Computed values

In the lab, MnPtGa (P63/mmc) shows a saturation moment per atom of 1.05 μB (Ni2In type, powder, magnetometry).
Q: What does DFT (LDA) give for MnPtGa (P6_3/mmc)?
A: The net magnetic moment μ is 1.06 μB/atom.

Q: What does r2SCAN+rVV10 give for Ca5Cl2Br8 (P4/n) (on the lattice of Sr5Cl2Br8)?
A: The computed minimum direct band gap is 4.859 eV.

Q: What does DFT-PBEsol give for SnGe2S3 (P3m1)?
A: The volumetric mass density is 4.837 g/cc, the mean nearest-neighbour distance is 2.646 Å, the lattice parameter a is 3.847 Å, the unit-cell edge length c is 9.648 Å and the average S-site bond length (first coordination sphere) is 2.704 Å.

Task: estimate the DFT-PBEsol result for Al3As2Sb (P3m1) (remark: doubtful).
Answer: mean nearest-neighbour distance 2.493 Å and unit-cell edge length c 10.14 Å

Task: estimate the PBE+D3(BJ) result for WMo2VTe8 (Pm) (+1% biaxial strain in the (001) plane).
Answer: longest Te bond length in the first coordination shell 2.829 Å and strain along the (001) plane normal -0.719 %

Q: What does DFT-PBEsol give for CdHgS2 (P-4m2) (+4.5% shear strain between [110] and [001])?
A: The elastic strain energy is 3.980 meV atom⁻¹ and the shear component of the stress tensor is 1.131 GPa.

Q: What does DFT-PBEsol give for NbMo2CN2 (P-6m2)?
A: The density of states within about 0.2 eV of the Fermi energy is 0.287 states/eV per atom, the directionally averaged bare plasma frequency is 4.178 eV, the ab-plane unscreened plasma frequency is 4.331 eV, the Drude plasma frequency for light polarized along c is 3.853 eV, the mean ρ_0 × λ over crystal directions is 14.04 10⁻¹⁶ Ω m² and the ρλ perpendicular to the c-axis is 13.10 10⁻¹⁶ Ω m².

Q: What does GW (G0W0 from PBE) give for ordered InSe0.5S0.5 (R3m)?
A: The computed minimum direct band gap is 1.142 eV.

Task: estimate the HSE03 result for a 2D sheet of W2MoS6 (+4.8% uniaxial strain along a shortest lattice vector, other dimensions held).
Answer: computed minimum direct band gap 1.917 eV

Experimentally, Na2CoSiO4 (phase not stated) has an ordered moment of 2.7 μB (for Co, 1.2 K).
Q: What does DFT-PBEsol give for sodium cobalt silicate (Na2CoSiO4) (C2/m)?
A: The maximum local spin moment is 2.522 μB.

Task: estimate the HSE03 result for BiSbTe3 (R3m).
Answer: computed band gap 0.32 eV

Task: estimate the DFT-PBEsol result for V3As2Se3 (P-62m) (+1.5% shear strain between [0001] and [1-100]) (remark: not the ground state).
Answer: net magnetic moment μ 0.38 μB/atom

Q: What does DFT-PBE give for Li8VO6 (R-3) (+2% biaxial strain in the (0001) plane, other dimensions held)?
A: The net magnetic moment μ is 0.07 μB/atom.

Q: What does DFT-PBEsol give for CoMn (Cmmm) (at 6 GPa)?
A: The volume per atom is 10.5 Å3/atom.

Q: What does PW91 give for lanthanum scandate (LaScO3) (C2/m) (remark: doubtful: it includes the strain energy of another functional's geometry)?
A: The formation energy per atom is -3.58 eV/atom.

Q: What does PBE+D3(BJ) give for ordered AgCl0.25I0.75 (P3m1) (+1% uniaxial strain along [11-20])?
A: The electron effective mass m* is 0.24 m_e.

Task: estimate the PET-OMat-S (machine-learned potential) result for In3NPAs (P3m1).
Answer: volume per atom 23.8 Å3/atom

Task: estimate the PBE+U result for Ca2VRuO6 (P2_1/c).
Answer: net magnetic moment μ 0.30 μB/atom

Q: What does HSE06@PBE give for KLiO (P6_3/mmc)?
A: The computed minimum direct band gap is 4.132 eV.

Q: What does EAM (force field) give for NiCu2Al2 (R3m) (remark: doubtful: it relaxed to a cell whose proportions differ from the given one's by over 8%; without LO-TO splitting)?
A: The highest Γ-point phonon frequency is 276 cm-1.

Q: What does DFT (r2SCAN) give for Mo3Si5C8 (P3m1) (+1.5% biaxial strain in the (0001) plane, other dimensions held)?
A: The computed band gap is 0.00 eV.

Q: What does LAK give for HfGe5N8 (I-4)?
A: The electron effective mass m* is 0.25 m_e.

Q: What does DFT-PBE give for W3Ta (P2/m)?
A: The volume per atom is 16.5 Å3/atom.

Task: estimate the PBE+D3(BJ) result for NaMgAs (P4/nmm) (+1.2% biaxial strain in the (001) plane).
Answer: min. optical phonon freq. at Γ (imag. as negative) 100.5 cm-1